At the r2SCAN, Reuss's bound at 300 K level, RbRaAs (F-43m, cubic) shows a Reuss bulk modulus at 300 K by r2SCAN of 19.8 GPa.
According to r2SCAN+rVV10, NbMoMn3P5 (Pmn21) has a density of 6.25 g/cm³, an energy above competing phases of 25 meV/atom, a cohesive energy of 4.79 eV/atom and a states at Fermi level of 0.43 per eV per atom.
At the DFT-r2SCAN level, Ta3C (C2/m, monoclinic) (spin-unpolarized) shows a volume of 15 Å³/atom.
At the r2SCAN+rVV10 level, La2Mg2Te5 (P-4m2, tetragonal) shows a formation energy of -1.5 eV/atom.
According to r2SCAN+rVV10, Bi2Ni2S5 (C2/m, monoclinic) has a volume of 20 Å³/atom.
According to DFT-r2SCAN, vaterite-type yttrium borate (C2/c, monoclinic) has a volume of 11 Å³/atom. Experimentally, YBO3 (Cmcm) has a volume of 10.89 Å³/atom (diffraction).
According to DFT-r2SCAN, FeVO3 (Pna2_1, orthorhombic) has a largest atomic moment of 3.55 μB, a magnetisation of 0.00 T and a lead of parallel spins over the best other order of -145 meV per magnetic atom. As measured, FeVO3 (phase not stated) has a saturation moment per atom of 0.03 μB (4.2 K, at 11 kG, weak net moment, vibrating coil magnetometer).
At the DFT-r2SCAN level, LaMn2Ge2H (I4mm) shows a volume of 17 Å³/atom.
At the DFT-r2SCAN level, the (112) surface of Zr4IrSi4 (C2/m) shows a work function of 4.2 eV.
According to r2SCAN+rVV10, Rb7Li5Cd3Mn2Fe2Se14 (C2, monoclinic) has a bulk modulus of 26 GPa.
At the DFT-r2SCAN level, Al9P (Cmcm) shows a formation energy of 0.0 eV/atom.
According to DFT-r2SCAN, MnPdAl2 (I4/mmm) has a formation energy of -0.5 eV/atom.
At the r2SCAN+rVV10 level, BeAl2Ge2As4 (P2_1/c, monoclinic) shows a formation energy of -0.3 eV/atom.
At the DFT-HSE06 level, ZrP2O5F4 (P2_1/m, monoclinic) shows a calculated least direct gap of 6.38 eV.
According to DFT-r2SCAN, Mn3Pd (P4/mmm, tetragonal) has a volume of 15 Å³/atom.
At the the learned potential PET-OMATPES, at its own relaxed structure and not DFT's level, MoNiIrSi2 (Pnma, orthorhombic) shows a volume in a learned potential, at its own relaxed structure of 13.28 Å³ per atom, a formation energy in a learned potential, at its own relaxed structures of -0.403 eV per atom and an energy above rivals in a learned potential, at its own relaxed structures of 180 meV per atom.
According to r2SCAN+rVV10, chalcopyrite BeSiAs2 (I-42d, tetragonal) has a formation energy of -0.3 eV/atom.
At the r2SCAN+U level, LiCo(CO3)2 (R-3, rhombohedral) shows a volume of 9 Å³/atom.
According to the RPA on the spins' coupling (on r2SCAN+U's orbitals), Ni2Fe2O3(TeO3)2 (P321, trigonal) has a lead of parallel spins by the RPA of -123 meV per magnetic atom.
At the r2SCAN+rVV10 level, Cs2MnGaO4(OH)4 (P1, triclinic) (spin-unpolarized) shows a volume of 15 Å³/atom.
At the DFT-r2SCAN level, Mn5AgGe4 (P31m) shows a formation energy of -0.1 eV/atom.
According to DFT-r2SCAN, Fe8C (I4/mmm, tetragonal) has a formation energy of 0.1 eV/atom.
At the HSEsol level, LiAlGeSe4 (I-4, tetragonal) shows a volume of 25 Å³/atom.
At the r2SCAN+rVV10 level, LaAl3Te6 (P2/c) shows a volume of 33 Å³/atom.
According to r2SCAN+U, K2Mn(CO3)2(O2) (P-1, triclinic) has a volume of 14 Å³/atom.
At the r2SCAN+rVV10 level, Ti3Te7 (R-3m, rhombohedral) shows a density of 6.15 g/cm³, an energy above competing phases of 93 meV/atom, a cohesive energy of 3.88 eV/atom and a states at Fermi level of 0.69 per eV per atom.
According to r2SCAN+DMFT at 600 K with a fixed double counting, MnAl2 (C2/c) (double counting: fixed, bands: r2scan, kelvin: 600) has a magnetic ions' share of the states at the poorer edge of the gap by DMFT, taken as 0 if there is no gap or a wide band sets it of 0.00 %.
According to DFT-r2SCAN, Ti3Ta3N5 (C2/m, monoclinic) has a density of 10.59 g/cm³, an energy above competing phases of 73 meV/atom, a cohesive energy of 7.14 eV/atom and a states at Fermi level of 0.39 per eV per atom.
At the DFT-HSE06 level, TiTcO4 (Cmmm, orthorhombic) shows a calculated least direct gap of 2.27 eV.
According to DFT-r2SCAN, the (0001) surface of NiNb3S6 (P6322) has a surface energy of 0.6 J/m2.
According to DFT-r2SCAN, Ga2AlAs3 (Cc, monoclinic) has a formation energy of -0.5 eV/atom.
According to DFT-r2SCAN, ScB (Cmcm) has a volume of 13 Å³/atom.